Crystal	Space group	Case	Method	Remark	Result	observed
GaN: GaN with 1 C, 1 Si and 2 H added, and 1 Ga removed, in charge state +2, structure a86342	-	-	PBEsol	-	relative energy (starting structure = 0) -0.04 eV	-
BaSbO2Cl	P4/nmm, #129	-	r2SCAN+rVV10	-	total magnetic moment per atom 0.00 μB/atom	-
Cu2Tl2SiO4(100) surface	C2/c, #15	-	HSE06, with the vacuum from r2SCAN+rVV10	-	E_vac − E_VBM (HSE06) 5.00 eV; HSE06 electron affinity of the most stable surface 2.23 eV	-
Ca4SnSe5	I4	-	r2SCAN meta-GGA	-	ρ_calc 4.20 g/cm³; energy relative to competing phases 24 meV per atom; crystal binding energy relative to isolated atoms 4.35 eV/atom	-
CaNiSi	Pnma	-	r2SCAN meta-GGA	-	atomic volume 19.1 Å3/atom	-
antifluorite Li2O	-	-	r2SCAN meta-GGA	-	atomic volume 8.0 Å3/atom	volume 8.19 Å³/atom (diffraction)
Cs2Al2O(PO4)2	P-1	-	r2SCAN meta-GGA	-	E_f -2.79 eV/atom	-
InP: the InP(110) surface with 1 Cl, 1 S and 2 H added, structure d870d7	-	-	PBEsol	-	relative energy (starting structure = 0) -0.95 eV	-
Li2B3N3Te	P321, #150	-	HSE06 hybrid DFT	-	calculated electronic band gap 3.38 eV	-
MgCl2 (magnesium chloride)	P4_2/nmc, #137	(001) slab	r2SCAN+rVV10	-	surface energy per unit area 0.10 J/m^2	-
LaPtP	P63/mmc	(0001) surface	r2SCAN meta-GGA	-	work function Φ 2.17 eV	-
Nb2CH2	P-3m1, #164	-	r2SCAN meta-GGA	-	calculated electronic band gap 0.00 eV	-
ThScSb	I4/mmm	(001) surface	RPBE	on (001), nearest to Th	dissociative adsorption barrier of gas-phase N2 (RPBE) 0.02 eV; RPBE activation energy for N2* dissociation 1.07 eV; RPBE energy of the N2 dissociation transition state relative to the gas-phase molecule and clean surface 0.02 eV; E_ads(dissociated N2, adjacent fragments, RPBE) -2.85 eV	-
SnSe:Tl ([Tl] = 10^17 cm⁻³, growth temperature 360 °C, anion share 1)	-	-	r2SCAN	-	log₁₀(p/cm⁻³) 19.60; base-10 logarithm of the equilibrium solubility in cm⁻³ 20.46; chemical-potential supersaturation -0.632 eV	-
LiGaSnS4	I-4	(100) surface	band alignment in G0W0 (on r2SCAN's bands)	-	G0W0 ionization potential 8.15 eV; E_vac − E_CBM (G0W0, most stable face) 4.23 eV	-
AgAlO2	Pna21	-	DD-r2SCANH with spin-orbit coupling	-	smallest vertical gap relative to the band gap Eg, both from DD-r2SCANH 0.22 eV	-
kyawthuite (BiSbO4)	-	-	optB86b-vdW	-	atomic volume 13.2 Å3/atom	volume 12.86 Å³/atom (293 K, diffraction)
intermetallic Rb3Au7	Cmmm, #65	-	GGA-PBE	-	atomic volume 28.6 Å3/atom	volume 26.89 Å³/atom (diffraction)
C11b CuHf2	-	-	r2SCAN meta-GGA	-	atomic volume 18.5 Å3/atom	volume 18.64 Å³/atom (diffraction)
H3C–Si(O)–O–Si(O)(O)–NH2 dimer on a +0.5% strained surface	-	-	GGA-PBE	-	strain plus steric repulsion energy 0.98 eV per dimer; IP 4.01 eV	-
YAl2Ge2 (yttrium aluminum germanide)	P-3m1, #164	-	GGA-PBE	-	atomic volume 21.1 Å3/atom	volume 20.52 Å³/atom (diffraction)
rocksalt ZrC(100) surface	-	-	GGA-PBE	-	work function Φ 4.09 eV	ZrC (Fm-3m): work function 3.8 eV
EuHfN2 (europium hafnium nitride)	R-3m, #166	-	r2SCAN meta-GGA	-	total magnetic moment per atom 0.00 μB/atom	-
TiZrGeSi3	Pmma, #51	-	DFT-LDA	-	atomic volume 15.2 Å3/atom	-